Simulation summary

formula  space group  theory  result  experiment
CrPt6Al  P4/mmm, tetragonal  r2SCAN meta-GGA  shear modulus 90 GPa; Young modulus 239 GPa  -
β-ZrSi  Cmcm  r2SCAN, at 300 K with vibrations  equilibrium volume at room temperature (r2SCAN + phonons) 17.77 Å³/atom  volume = 17.49 Å³/atom (diffraction)
Al2AsP  P-4m2, tetragonal  HSE06 hybrid DFT  calculated Eg (direct) 2.13 eV; calculated Eg (with SOC) 1.82 eV; mass density 3.06 g/cc; energy relative to competing phases 8 meV per atom  -
Sr2PdO3  Immm, orthorhombic  HSE06 hybrid DFT  magnetic moment 0.00 Bohr magnetons per atom  -